Computed values

Within r2SCAN, monoclinic Sc₂Pt₂Si (scandium platinum silicide) in C2/c is found to have a mean Bader charge (Sc) of 1.65 e, a mean Bader charge (Pt) of -1.59 e and a mean Bader charge (Si) of -0.12 e. rhombohedral BaHgO₂ (barium mercury oxide) in R3̄m was studied in r2SCAN, where its bulk over shear modulus equals 4.83, its longitudinal sound speed equals 3.21 km/s, its transverse sound speed equals 1.29 km/s, its mean sound speed equals 1.46 km/s, its Debye temperature equals 151 K and its minimum lattice thermal conductivity equals 0.39 W/(m K). Within r2SCAN+U, rhombohedral Cs₂MnCr₃F₁₂ (cesium manganese chromium fluoride) in R3̄m is found to have a volume of 16.1 Å³/atom. Iridium-193 Mössbauer spectra of orthorhombic intermetallic TaIr₂ in Cmmm was studied in r2SCAN, where its mean isomer shift against Ir metal equals 0.53 mm/s. tetragonal AgRh₂F₁₁ (silver rhodium fluoride) in I4/mcm was studied in r2SCAN, where its net magnetic moment equals 0.29 μB/atom. rhombohedral intermetallic Mg₇InBi₆ in R3 was studied in r2SCAN+rVV10, where its mean Bader charge (Mg) equals 1.50 e, its mean Bader charge (In) equals 0.55 e and its mean Bader charge (Bi) equals -1.84 e. Within r2SCAN+U, Fe-langasite Sr₃Fe₃NbSi₂O₁₄ is found to have a shear modulus of 35.9 GPa, a Young's modulus of 95.9 GPa, a Poisson ratio of 0.33, a density of 4.33 g/cm³, a hydrostatic bulk modulus of 94.8 GPa and a universal anisotropy index of 0.62. trigonal Li₂CeCoH₈ (lithium cerium cobalt hydride) in P3̄m1 was studied in r2SCAN, where its quadrupole coupling size (Co) equals 21.7 MHz and its highest NQR line (Co) equals 4.65 MHz. Within r2SCAN+rVV10, orthorhombic CaLaCuTeS₂ in Cmcm is found to have a volume of 26.1 Å³/atom. tetragonal Zn₂GeSiAs₄ in I4̄ was studied in r2SCAN, where its mean electron effective mass equals 0.20 m_e. SrMo2Ge2C in P4/mmm was studied in r2SCAN, where its volume equals 17.2 Å³/atom. orthorhombic Cu₈SiSe₆ in Pmn2₁ was studied in r2SCAN, where its volume equals 17.7 Å³/atom. Measurements on it find a volume of 17.93 Å³/atom (diffraction).